DFT-PBE run on Li5TaO5 (C2/m, No. 12), F atom occupying an O lattice site (F_O) (site 2 of 3), 10% F doping finished: maximum local spin moment = 0.186 μ_B
PBE+D3(BJ) run on 2H-SnS2 (P-3m1), Hf substituting for Sn, 1 in 9 finished: cell length a = 3.660 Å, lattice parameter c = 5.810 Å, average nearest-neighbor distance at the 6-coordinate dopant site = 2.568 Å, per-atom volume change ΔV/V_0 = 0.207 %
TPSS run on LiBiO3 (R-3c), (11-20) surface, 10.9 Å film finished: valence band maximum below the vacuum level = 7.38 eV
DFT-HSE06 run on SnSe, (110) thin film, thickness: approx. 11 Å finished: computed VBM–CBM gap = 0.00 eV
r2SCAN+D3(BJ)-ATM run on ZrPCl (P3m1, No. 156), neutral vacant Cl site (Va_Cl), +2.4% biaxial strain in the (0001) plane, 27-atom supercell finished: maximum local spin moment = 0.069 μ_B
r2SCAN+D3(BJ) run on Si2N2O, (010) thin film, approximately 8 Å thick, with Sb on the outermost N sites finished: computed lowest direct bandgap = 1.733 eV
DFT-r2SCAN run on Pt2SnSi (Pmn2_1, No. 31), (100) slab, 3.6 Å thick (remark: doubtful: it includes the strain energy of another functional's geometry) finished: surface formation energy = 0.94 J/m2
DFT (LDA) run on Sc2AlN3 (I4/mmm, No. 139), (001) slab, 19.6 Å thick (remark: doubtful: it includes the strain energy of another functional's geometry) finished: surface formation energy = 1.25 J/m2
SevenNet-l3i5+D3(BJ) (machine-learned potential) run on MgSn3O4 (Pmm2) finished: bulk modulus K = 35 GPa
DFT-PBEsol run on Si7C (P-43m), Ge substituting for Si (next to 1 C), 1 in 28 finished: cell length a = 5.170 Å, mean shortest interatomic distance from the doping site = 2.113 Å, per-atom volume change ΔV/V_0 = 0.504 %
PET-MAD-S 1.6 (machine-learned potential) run on BaCaAl4 (Pmmm, No. 47), neutral Al self-interstitial (Al_i), 24-atom supercell, referenced to the pure elements finished: formation energy E_f = 0.60 eV
DFT (LDA) run on WS2, sheet finished: valence band maximum below the vacuum level = 5.93 eV
DFT-PBE run on fcc Co, (110) slab, 7.3 Å thick (remark: doubtful) finished: surface formation energy = 2.91 J/m2; vs lab value: Co (Fm-3m): mean surface energy 2.282 J/m² (high temperature, near melting point)
PW91 run on TaNbS4 (Cm) finished: DOS near E_F (about ±0.2 eV) = 0.754 states/eV per atom
PET-MAD-S 1.6 (machine-learned potential) run on zincblende CdS (F-43m, No. 216) finished: cell volume per atom = 25.4 Å³ per atom; vs lab value: volume 24.81 Å³/atom (diffraction)
DFT (LDA) run on rocksalt CaSe, Bi atom occupying a Ca lattice site (Bi_Ca), substitution level 1/16 (remark: doubtful) finished: total magnetization of the cell = 0.000 μ_B, maximum local spin moment = 0.000 μ_B
r2SCAN+D3(BJ) run on TaNbP2 (Imm2, No. 44), S atom occupying a P lattice site (S_P) (next to 4 Nb and 2 Ta), substitution level 1/18 (remark: doubtful) finished: substitution energy E_sub = -0.44 eV
DFT-r2SCAN run on CsRbF2 (R-3m, No. 166), (11-20) slab, 8.4 Å thick (remark: doubtful: it includes the strain energy of another functional's geometry) finished: surface formation energy = 0.32 J/m2
PBEsol+D3(BJ) run on CsK3Tl4O4 (P1, No. 1) (remark: doubtful: it includes the strain energy of another functional's geometry) finished: formation energy per atom = -1.04 eV per atom
DFT-PBE run on SrBaNb2O6 (Fm-3m, No. 225), neutral vacant O site (Va_O), 30-atom supercell, referenced to the pure elements finished: formation energy E_f = 6.25 eV
DFT-PBE run on YPd2Sb2 (P4/nmm), (100) surface, 6.7 Å film finished: work function φ = 3.90 eV
DFT-PBE run on cinnabar-type HgSe (P3121), (10-10) surface, 9.8 Å film finished: valence band maximum below the vacuum level = 5.56 eV; vs lab value: HgSe (F-43m): ionisation energy 5.8 eV (photoelectric threshold)
DFT-PBE run on Mn4SbAs3 (P-6m2, No. 187) (remark: doubtful: the cell and its end members may not have kept one structure) finished: alloy formation enthalpy from the P63/mmc parent compounds MnSb and MnAs = 25.11 meV/atom
DFT-PBE run on MgY2Ge2 (P4/mbm) finished: formation energy per atom = -0.78 eV per atom
DFT-r2SCAN run on Nb2TaCN2 (I4mm) finished: cell length a = 3.134 Å, lattice parameter c = 13.40 Å
revTPSS run on Bi2Sb2Te3Se3 (Pm, No. 6) (remark: doubtful: it includes the strain energy of another functional's geometry) finished: formation energy per atom = -0.25 eV per atom
DFT-PBEsol run on alpha-cristobalite GeO2 (P41212), (001) surface, 10.8 Å film finished: surface formation energy = 1.54 J/m2
DFT-PBEsol run on CdHgZnTe3 (Imm2, No. 44), (010) slab, 9.0 Å thick finished: valence band maximum below the vacuum level = 5.07 eV
PET-MAD-S 1.6+D3(BJ) (machine-learned potential) run on SnPt2S6 (P-31m), sheet, 2 layers finished: cleaving energy = 0.38 J/m2
DFT-PBEsol run on w-AlN, Ge atom occupying an Al lattice site (Ge_Al), substitution level 1/18 (remark: doubtful: the cell isn't fully relaxed) finished: computed largest energy gap near the Fermi level = 3.181 eV, computed electronic gap between occupied and empty levels = 0.000 eV; vs lab value: undoped AlN (2H, P63mc): band gap 6.2 eV (300 K)
r2SCAN+rVV10 run on SnGePCl (Pmn2_1, No. 31), two-dimensional structure, layer count 1 finished: electron affinity (EA) = 4.48 eV
PBE+D3(BJ) run on MgPb3I8 (P2/m, No. 10), neutral vacant Pb site (Va_Pb) (site 2 of 2), 24 atoms per supercell finished: mean outward displacement of first-shell atoms from the defect site = -0.003 Å, largest host-atom relaxation distance = 0.154 Å